Calculated properties

Task: estimate the rVV10 result for LuOBr (R-3m, #166).
Answer: volume 20.2 Å³/atom
As measured, LuOBr (P4/nmm) has a volume of 19.73 Å³/atom (293 K, diffraction).

Q: What does PET-MAD-S 1.6+D3(BJ) (machine-learned potential) give for SrTiF6 (R-3m)?
A: The volume is 12.7 Å³/atom.

Q: What does DFT (PBEsol) give for NbW8 (I4/mmm)?
A: The volume is 15.9 Å³/atom.

Task: estimate the r²SCAN+D3(BJ) result for Te2O3Cl2 (P-1, #2).
Answer: volume 20.0 Å³/atom

Q: What does DFT (r2SCAN) give for KAsF6 (R-3m, #166)?
A: The volume is 14.0 Å³/atom.
In the lab, KAsF6 (R-3m) shows a volume of 14.11 Å³/atom (diffraction).

Task: estimate the PET-MAD-S 1.6 (machine-learned potential) result for W4Pt4AgAu3 (I4mm, #107).
Answer: volume 16.2 Å³/atom

Task: estimate the DFT (PBEsol) result for TaVP2O10 (P4mm, #99).
Answer: volume 11.6 Å³/atom

Q: What does rVV10 give for Ti2MnSe4S2 (C2/m, #12)?
A: The volume is 21.2 Å³/atom.

Q: What does MACE-MPA-0 (machine-learned potential) give for tetragonal TiRh?
A: The volume is 14.9 Å³/atom.
Experimentally, it has a volume of 14.60 Å³/atom (diffraction).

Task: estimate the AM05 result for Sr4ZnCdO6 (C2/m).
Answer: volume 15.6 Å³/atom

Q: What does DFT (r2SCAN) give for HoNi2Ge2 (I4/mmm, #139) (remark: not the ground state; doubtful: the cell isn't fully relaxed)?
A: The volume is 16.0 Å³/atom.

Q: What does PET-MAD-S 1.6 (machine-learned potential) give for SnAu2InBi (P3m1, #156)?
A: The volume is 27.9 Å³/atom.

Task: estimate the PET-OMAD-S (machine-learned potential) result for InGaPSb (Pmm2, #25).
Answer: volume 26.7 Å³/atom

Task: estimate the MACE-MPA-0 (machine-learned potential) result for GaO (Immm).
Answer: volume 13.5 Å³/atom

Q: What does DFT (PBEsol) give for Ga3AlP2SbAs (P1, #1)?
A: The volume is 22.7 Å³/atom.

Q: What does DFT (PBEsol) give for RhPt2Al4 (C2/m)?
A: The volume is 15.0 Å³/atom.

Q: What does PET-OMat-S (machine-learned potential) give for BaSrIr2Rh4In8 (P2/m, #10)?
A: The volume is 22.6 Å³/atom.

Task: estimate the rigid-ion Morse (force field) result for BaZn2Si2O7 (Cmcm) (remark: doubtful: it relaxed to a cell whose proportions differ from the given one's by over 8%).
Answer: volume 13.5 Å³/atom
When BaZn2Si2O7 (Cmc21) is measured, the volume is 13.93 Å³/atom (diffraction).

Task: estimate the PET-OMat-S (machine-learned potential) result for AgCuAu2Sn2 (Immm, #71).
Answer: volume 19.8 Å³/atom

Q: What does r²SCAN+rVV10 give for ZrTiN (C2/m, #12)?
A: The volume is 14.3 Å³/atom.

Q: What does MACE-MPA-0 (machine-learned potential) give for Li9Si2Ge (Immm, #71)?
A: The volume is 15.0 Å³/atom.

Q: What does DFT (r2SCAN) give for CsKTi2O12I2 (C2, #5)?
A: The volume is 16.6 Å³/atom.

Q: What does PET-MAD-S 1.6 (machine-learned potential) give for Pd4AuSn (C2/m, #12)?
A: The volume is 16.2 Å³/atom.

Task: estimate the DFT (PBEsol) result for Hf3AlN (Cmcm, #63).
Answer: volume 16.3 Å³/atom

Q: What does SevenNet-l3i5 (machine-learned potential) give for CdSn5Te2S4 (C2/m, #12)?
A: The volume is 26.6 Å³/atom.

Task: estimate the HSE06+D3(BJ) result for LaSc3I4Br4 (Cm).
Answer: volume 29.7 Å³/atom

Q: What does MACE-MPA-0 (machine-learned potential) give for LaRhGeO (P4/nmm, #129)?
A: The volume is 18.3 Å³/atom.

Q: What does EAM (force field) give for Ta3Mo (P4/nmm, #129)?
A: The volume is 17.3 Å³/atom.

Task: estimate the DFT (r2SCAN) result for Ba2Pt2Ga3Sn (P1).
Answer: volume 24.7 Å³/atom

Task: estimate the DFT (PBEsol) result for Ta12OsRu3 (I4/mmm, #139).
Answer: volume 16.6 Å³/atom

Q: What does DFT-LDA give for GeSe (R-3m)?
A: The volume is 22.2 Å³/atom.
When GeSe (Pnma) is measured, the volume is 22.57 Å³/atom (diffraction).

Task: estimate the MACE-MPA-0 (machine-learned potential) result for Sc6HfTi3N8 (Cm, #8).
Answer: volume 12.3 Å³/atom